Ru3Co3MoW [No. 187], under an applied pressure of 5 GPa | DFT (PBE) | volume 12.8 Å³ per atom
rhombohedral barium metatitanate | PET-OMat-S (machine-learned potential) | volume 13.6 Å³ per atom [lab value: volume 12.83 Å³/atom (diffraction)]
MoVLa2N4 [No. 187] | DFT (PBEsol) | volume 12.1 Å³ per atom
TiHfB2 [No. 26], under biaxial strain of -1.5% in the (001) plane | DFT (PBEsol) | volume 11.4 Å³ per atom